Calculated properties

## LaOs2 (space group P6_3/mmc, #194)
rVV10 results
volume: 20.0 Å³ per atom
experimental value: LaOs2 (Fd-3m): volume = 19.29 Å³/atom (diffraction)

## ferroelectric lithium tantalate
r2SCAN+D3 results
volume: 10.4 Å³ per atom
experimental value: volume = 10.56 Å³/atom (diffraction)

## Tl2O3 (space group Ia-3)
MS2 results
volume: 14.9 Å³ per atom
experimental value: volume = 14.65 Å³/atom (diffraction)

## Pt2B (space group P6_3/mmc, #194)
HSE06+D3 results
volume: 12.2 Å³ per atom

## blue gold (AuIn2)
rVV10 results
volume: 25.8 Å³ per atom
experimental value: volume = 22.91 Å³/atom (diffraction)

## FeV2O4 (space group Fd-3m, #227)
BLYP results
volume: 11.0 Å³ per atom
experimental value: volume = 10.79 Å³/atom (diffraction)

## neodymium(III) telluride (space group Pnma, #62)
revPBE+D3 results
volume: 31.2 Å³ per atom
experimental value: volume = 31.72 Å³/atom (153 K, diffraction)

## aluminum bromide (space group P2_1/c, #14)
vdW-DF3-opt2 results
volume: 31.5 Å³ per atom
experimental value: volume = 33.86 Å³/atom (diffraction)

## CsCdInTe3 (space group C2/c, #15)
PBEsol results
volume: 39.6 Å³ per atom
experimental value: volume = 39.58 Å³/atom (293 K, diffraction)

## CrB-type ZrNi
LDA results
volume: 15.7 Å³ per atom
experimental value: volume = 16.65 Å³/atom (diffraction)

## wurtzite ZnO (space group P63mc)
PBE results
volume: 12.3 Å³ per atom
experimental value: volume = 11.90 Å³/atom (298 K, diffraction)

## B2 TmZn
AM05 results
volume: 20.8 Å³ per atom
experimental value: volume = 21.70 Å³/atom (diffraction)

## zirconium silicon sulfide (space group P4/nmm, #129)
PBEsol results
volume: 16.6 Å³ per atom
experimental value: volume = 16.95 Å³/atom (diffraction)

## chalcopyrite silver indium telluride
rev-vdW-DF2 results
volume: 34.2 Å³ per atom
experimental value: volume = 33.02 Å³/atom (diffraction)

## calcium iodide (space group P-3m1, #164)
vdW-DF2 results
volume: 43.6 Å³ per atom

## BaCu2GeS4 (space group P3_121, #152)
HSE06+D3 results
volume: 20.9 Å³ per atom
experimental value: BaCu2GeS4 (P31): volume = 21.65 Å³/atom (diffraction)

## Re2C (space group P6_3/mmc, #194)
r2SCAN+D4 results
volume: 11.5 Å³ per atom

## T′-neodymium cuprate
rev-vdW-DF2 results
volume: 13.7 Å³ per atom
experimental value: volume = 13.57 Å³/atom (293 K, diffraction)

## ilmenite iron(II) titanate
PBEsol results
volume: 10.1 Å³ per atom
experimental value: volume = 10.53 Å³/atom (diffraction)

## RhGe (space group Pnma)
PBEsol results
volume: 14.8 Å³ per atom
experimental value: volume = 15.01 Å³/atom (diffraction)

## LuMnO3 (space group P63cm)
vdW-DF3-opt2 results
volume: 11.8 Å³ per atom
experimental value: volume = 11.96 Å³/atom (293 K, diffraction)

## NaAsSe2 (space group Pbca, #61)
SCAN results
volume: 26.3 Å³ per atom
experimental value: volume = 26.13 Å³/atom (diffraction)

## CrVO4-type indium vanadate
PBE0 results
volume: 13.6 Å³ per atom
experimental value: volume = 13.53 Å³/atom (diffraction)

## strontium hexaferrite (space group P6_3/mmc, #194)
PBE+U results
volume: 11.2 Å³ per atom
experimental value: volume = 10.81 Å³/atom (293 K, diffraction)

## pyrite-type nickel diselenide
AM05 results
volume: 16.4 Å³ per atom
experimental value: volume = 17.65 Å³/atom (diffraction)

## antigorite m = 17 (Mg48Si34O85(OH)62)
LDA results
volume: 9.5 Å³ per atom

## B1 scandium nitride
HSE06+D3 results
volume: 10.9 Å³ per atom
experimental value: volume = 11.39 Å³/atom (diffraction)

## CsInTe2 (space group C2/c)
optB88-vdW results
volume: 43.7 Å³ per atom
experimental value: volume = 42.56 Å³/atom (293 K, diffraction)

## Fe2MnGa (space group Fm-3m)
vdW-DF3-opt2 results
volume: 11.2 Å³ per atom

## KIn(TeO3)2 (space group Pnma, #62)
PBE results
volume: 17.4 Å³ per atom
experimental value: volume = 16.01 Å³/atom (298 K, diffraction)

## chalcopyrite CuInSe2 (space group I-42d)
PBE0 results
volume: 24.8 Å³ per atom
experimental value: volume = 24.24 Å³/atom (diffraction)

## GdAl2 (space group Fd-3m, #227)
PBEsol results
volume: 20.0 Å³ per atom